Simulation summary

At the HSE06 level, TiFeCoGa in No. 216 shows a calculated bandgap of 1.04 eV.
At the r2SCAN level, orthorhombic ReO2 (spin-paired calculation) shows a calculated bandgap of 0.00 eV.
At the HSE06 level, TlAsSe2 in No. 166 shows a calculated bandgap of 0.43 eV.
At the r2SCAN level, Ca3La3Cr2N7 in No. 146 shows a calculated bandgap of 0.41 eV.
At the r2SCAN+U level, MgFeMo2O8 in No. 12 shows a calculated bandgap of 1.69 eV.
At the r2SCAN0 level, LiBO2 in I-42d shows a calculated bandgap of 10.47 eV. As measured, LiBO2 (P21/c) has an optical gap of 7.56 eV (vacuum-UV transmission cutoff).
At the DD-r2SCANH with spin-orbit coupling level, BiB3S6 in R3 shows a calculated bandgap of 2.95 eV.
According to PBE, Hf2GeO6 in No. 15 has a calculated bandgap of 3.13 eV.
According to HSE06, TeO2 in No. 92 has a calculated bandgap of 4.62 eV. As measured, it has an optical gap of 3.75 eV (α).
At the r2SCAN level, Co3VSe4 in No. 215 shows a calculated bandgap of 0.00 eV.
According to r2SCAN, Li2Cr3OsO8 in R-3m has a calculated bandgap of 0.81 eV.
According to HSEsol, CdB2Te4 in No. 82 has a calculated bandgap of 2.01 eV.
According to HSE06, NaAgF4 in No. 12 has a calculated bandgap of 3.30 eV.
At the r2SCAN+U level, Fe9O10 in No. 2 shows a calculated bandgap of 0.95 eV.
At the HSE06 level, RaBaZr2O6 in P4/mmm shows a calculated bandgap of 4.69 eV.
At the HSE06 level, AgBiCl6 in No. 148 shows a calculated bandgap of 0.07 eV.
At the HSE06 level, Rb2NaLuBr6 in No. 87 shows a calculated bandgap of 5.69 eV.
According to HSE06, Ba2HfSiO6 in No. 225 has a calculated bandgap of 5.75 eV.
At the HSE06 level, MgMn2O4 in No. 141 shows a calculated bandgap of 3.23 eV.
According to HSE06, Os2ZrSn in Fm-3m has a calculated bandgap of 1.11 eV.
According to DD-RSH-CAM with spin-orbit coupling, Cs2AgBiF6 in No. 225 has a calculated bandgap of 6.16 eV.
According to r2SCAN, CsCoS2 in Cmcm has a calculated bandgap of 0.42 eV.
According to r2SCAN+rVV10, Cu2FeGaS4 in No. 5 has a calculated bandgap of 0.64 eV.
According to r2SCAN, TaNi2Os in No. 59 has a calculated bandgap of 0.00 eV.